Li9Ge2 [C2/m] by a learned potential, on a structure that the potential relaxed and DFT didn't → V_MLIP (MLIP-relaxed geometry, not DFT-relaxed) 15.44 Å³ per atom, formation energy from a machine-learning potential on its own relaxed structure without DFT relaxation -0.282 eV per atom, machine-learned force field energy above the hull of competing phases (MLFF-optimised geometry, not optimised by DFT) 23 meV/atom
CoF3 [C2/c] by r²SCAN+U → maximum altermagnetic spin splitting 0.27 eV, mean altermagnetic band splitting 0.061 eV, energy of the lowest non-altermagnetic order relative to the lowest altermagnetic order 34.6 meV per magnetic atom
Ra2NbWO6 [Fm-3m] by r²SCAN+U → crystallographic density Dx 9.54 g/cm³, energy relative to competing phases 52 meV/atom
Hg9Te5 [P3m1] by r2SCAN → net spin moment 0.00 μB/atom
SnP7 [R-3] by HSE06 → computed smallest valence-to-conduction band separation at the same k-point 2.30 eV
Co [P63/mmc] by PBE → net spin moment 1.62 μB/atom; vs lab value: Co (hexagonal): saturation moment per atom = 1.715 μB (saturation moment at 0 K)
KAlTe2 [I-42d] by HSEsol → computed smallest valence-to-conduction band separation at the same k-point 2.99 eV, crystallographic density Dx 3.78 g/cm³
Co2O(PO4) [Imma] by r²SCAN+U → largest local moment 2.98 Bohr magnetons, magnetisation μ0M 0.13 T
Rb2O3(ClO4) [P21/m] by r2SCAN (remark: the magnetic order is undecided) → largest local moment 0.29 Bohr magnetons, magnetisation μ0M 0.00 T, FM stabilisation energy against the most favourable competing order 0.0 meV per magnetic atom
PdICl [P21212] by rev-vdW-DF2 → formation enthalpy -0.38 eV per atom
TaNiP2 [Pnma] by PBE → crystallographic density Dx 9.05 g/cm³, energy relative to competing phases -3 meV/atom, cohesion energy 5.68 eV per atom, electronic density of states at the Fermi level N(EF) 0.29 per eV per atom
LiCuBeS2 [Fdd2] by r²SCANh → computed E_gap 2.93 eV
BI3 [P63/m] by HSE06+D3 → average volume per atom 36.3 Å³ per atom; vs lab value: volume = 38.96 Å³/atom (diffraction)
Ag2MnS2 [Cc] by r²SCANh → average volume per atom 22.4 Å³ per atom
SrMg4S5 [R-3m] by DD-r²SCANH with spin-orbit coupling → computed E_gap 4.07 eV
RhPSe [Pmn21] by HSE06 → computed smallest valence-to-conduction band separation at the same k-point 1.57 eV
VPO4 [I-4] by PBE → average volume per atom 17.5 Å³ per atom; vs lab value: VPO4 (Cmcm): volume = 10.65 Å³/atom (diffraction)
cubic BAs [F-43m] by r²SCAN, on the structure from r²SCAN, of the electrons alone → refractive index n (r2SCAN) 3.053, Δn (r2SCAN) 0.000; vs lab value: refractive index = 3.04 (at 908 nm, Fabry-Perot interference)
AcAl2Ge2 [I4/mmm] by r2SCAN → formation enthalpy -0.43 eV per atom
BiMnO3 [C2/c] by r²SCAN+U → crystallographic density Dx 8.41 g/cm³, energy relative to competing phases 21 meV/atom; vs lab value: BiMnO3 (perovskite): density = 8.43 g/cm³ (from unit-cell volume)
LiBeH3 [Cc] by r2SCAN → average volume per atom 8.4 Å³ per atom; vs lab value: LiBeH3 (Pnma): volume = 6.30 Å³/atom (diffraction)
CsAlO2 [Fd-3m] by derived from r²SCAN and from AFQMC on cohesion (with the RPA's size correction) → volume-normalised AFQMC cohesive energy 0.316 eV/Å³
PrI2Br [Cmcm] by r²SCAN+rVV10 → crystallographic density Dx 5.42 g/cm³, energy relative to competing phases 5 meV/atom
Mn7VO12 [F-43m] by r2SCAN → net spin moment 1.50 μB/atom